Simulation summary

| compound | space group | case | observed | method | remark | calculated band gap [eV] |
|---|---|---|---|---|---|---|
| RbZn2BO3Cl2 | R32 | - | optical gap 6.25 eV (UV absorption edge) | r2SCAN | - | 4.4 |
| kutnohorite CaMnC2O6 | - | - | - | PBEsol | - | 2.1 |
| Cd2Mg2S3Se | R3m | - | - | r2SCAN | - | 2.2 |
| NbCu2 | I4/mmm | - | - | HSEsol | - | 0.0 |
| CuNiIn3 | P3m1 | - | - | HSE06 | - | 0.0 |
| Ba2ZnNAs | P21/m | - | - | DD-RSH-CAM | - | 1.5 |
| YPSe4 | P-1 | at 1 GPa | - | HSEsol | - | 1.9 |
| Hg4Se3Te | R3m | +2.4% biaxial strain in the (11-20) plane, other dimensions held | - | HSE06 | - | 0.0 |
| SrMgOTe | P63mc | - | - | r2SCAN | - | 2.8 |
| ScIn3AlN5 | R3m | - | - | DSH | - | 1.7 |
| Ru3As10P2 | P-1 | - | - | HSE06 | - | 1.2 |
| In2AlGaP2Sb2 | Cm | -2.4% biaxial strain in the (010) plane | - | TPSSh | - | 1.2 |
| ScWN3 | Pm | - | - | AM05 | - | 0.4 |
| IrGeSe4 | P-1 | - | - | HSE06+D3(BJ) | - | 0.0 |
| In2Al3P4Sb | R3m | - | - | DD-r²SCANH+SOC | - | 1.3 |
| BaAl2Se4 | Cccm | - | - | HSE06 | - | 4.0 |
| SrZnOTe | P63mc | +0.75% biaxial strain in the (10-10) plane | - | LMBJ | - | 3.1 |
| Ga2Al2B3P7 | Imm2 | - | - | HSE06 | - | 1.3 |
| ZrRuAl | P-62m | - | - | SCAN+rVV10 | - | 0.0 |
| CaMgPd2Al2 | P-3m1 | - | - | HISS | - | 0.0 |
| W3NbC2N2 | Pmm2 | on the lattice of Ta3NbC2N2 | - | HSE06 | - | 0.0 |
| ZrTa3C4 | Cmmm | - | - | SOGGA | - | 0.0 |
| silicon(IV) oxide | C2221 | - | SiO2 (amorphous, fused silica): band gap 9.0 eV (298 K) | optB88-vdW | - | 5.5 |
| In4Ga3P3As4 | R3m | - | - | r2SCAN | - | 0.3 |
| La3LuO6 | P3m1 | at 20 GPa | - | PBEsol | - | 3.7 |
| Sn4GeSi3 | R3m | +2.25% shear strain between [1-100] and [0001] | - | HSE06 | doubtful | 0.2 |
| Sn2Ge7Si | Imm2 | - | - | BLYP | - | 0.0 |
| TiTaSi2 | P2/m | - | - | PBEsol | - | 0.0 |
| La5YO9 | P31m | - | - | r²SCAN+D3(BJ) | - | 4.3 |
| Mg2Al2Se5 | P-3m1 | - | - | LDA | - | 1.1 |
| TaAg2Al3 | P4mm | - | - | LDA | - | 0.0 |
| Zr2Mo3Ir | R-3m | +3% shear strain between [11-20] and [1-100] | - | r2SCAN | - | 0.0 |